We ran r2SCAN meta-GGA on MnNi₂Sb (space group P4/mmm) and found that its volume is 13.8 Å³/atom. In the lab, MnNi2Sb (Fm-3m) shows a volume of 13.50 Å³/atom (diffraction).

We ran r2SCAN meta-GGA on Zn9Se8 (space group Fm-3m) (on the lattice of Co9Se8) and found that its density of states within about 0.4 eV of the Fermi energy is 0.151 states/eV per atom.

When Ti6C (space group P-31m) is calculated with PET-OMAD-S (machine-learned potential), the formation energy from the elements is -0.24 eV per atom.

When TaNi6Ge (space group P4/mmm) is calculated with r2SCAN meta-GGA, the density of states within about 0.2 eV of the Fermi energy is 0.512 states/eV per atom.

We ran vdW-DF2 on YAu₄Ag₂ (space group I4/mmm) (under biaxial strain of +1% in the (001) plane) and found that its calculated band-gap energy is 0.00 eV.

We ran HISS on Ti9O17 (space group P-1) (+1% biaxial strain in the (010) plane) and found that its calculated band-gap energy is 0.00 eV.

We ran r2SCAN meta-GGA on MgGa₂Te₄ (space group I422) (remark: doubtful: the gap is so narrow that the bands may be crossed or inverted) and found that its calculated band-gap energy is 0.13 eV.

When LiAuSe (space group Cmcm) is calculated with DFT (PBEsol), the wavenumber of the lowest-lying optical phonon at the Brillouin zone centre (negative if imaginary) is 28.84 cm-1.

When VNb2Mo4 (space group R3m) is calculated with HSE06 hybrid DFT, the calculated band-gap energy is 0.00 eV.

When PdO₂F₅ (space group P1) (ε_[001] = +1.2%, uniaxial) is calculated with rev-vdW-DF2, the volume is 12.6 Å³/atom.

When HfN (space group P6₃/mmc) (P63/mmc before relaxation) is calculated with SOGGA11, the bulk modulus B is 277 GPa. Measurements on HfN (rock salt, Fm-3m) find a bulk modulus of 306 GPa (from single-crystal elastic constants).

We ran TASK on SnPb₅Se₅Te (space group P3m1) (remark: doubtful) and found that its electron effective mass m* is 0.21 m0.

We ran r2SCAN meta-GGA on ZnSiSe (space group P3m1) (on the lattice of ZnGeSe) and found that its mean NN distance is 2.637 Å and its ⟨dNN⟩ (Si site, 6-fold coordination) is 2.638 Å.

We ran HSE06+D3 on C₂N₂ (space group Pbca) (under biaxial strain of -2% in the (001) plane) and found that its unit-cell parameter a is 6.020 Å, its b-axis length is 7.026 Å, its c is 6.479 Å, its density is 1.261 g cm⁻³, its mean NN distance is 1.153 Å and its shortest N–neighbor distance in the first coordination shell is 1.153 Å.

We ran optB88-vdW on Hf2NbGe2 (space group P4/mbm) (remark: doubtful: it includes the strain energy of another functional's geometry) and found that its formation energy from the elements is -0.60 eV per atom.

When PbZrO₃ (space group Amm2) (under +4.5% shear between [100] and [010]) is calculated with DFT (PBEsol), the calculated direct gap Eg,dir is 2.765 eV.

We ran SevenNet-l3i5+D3(BJ) (machine-learned potential) on alpha-KrF2 (space group I4/mmm) (at 4 GPa) and found that its volume is 16.8 Å³/atom.

We ran HSE06 hybrid DFT on Ag3NbSeTe3 (space group R3m) and found that its calculated band-gap energy is 1.71 eV.

When CdPb4S4Se (space group R3m) is calculated with TPSS (remark: doubtful: it includes the strain energy of another functional's geometry), the formation energy from the elements is -0.56 eV per atom.

We ran HSE06 hybrid DFT on Na₂AuBi₃ZrS₈ (space group C2/m) and found that its density is 5.462 g cm⁻³, its mean NN distance is 2.609 Å, its unit-cell parameter a is 13.71 Å, its b-axis length is 7.955 Å, its c is 8.619 Å and its angle between the a and c axes of the conventional cell is 128.1 deg.

When Pd₂B (space group P6₃/mmc) is calculated with r2SCAN meta-GGA, the formation energy from the elements is -0.12 eV per atom.

We ran HSE06 hybrid DFT on rhombohedral Lu₆MoO₁₂ and found that its calculated band-gap energy is 3.62 eV.

We ran DFT (PBEsol) on IrCoRhAl₄ (space group Amm2) and found that its density of states within about 0.2 eV of the Fermi energy is 0.427 states/eV per atom.

When Sr₂CdZnO₂Se₂ (space group P3m1) is calculated with HSE06 hybrid DFT, the Debye temperature derived from elastic moduli is 273.1 K.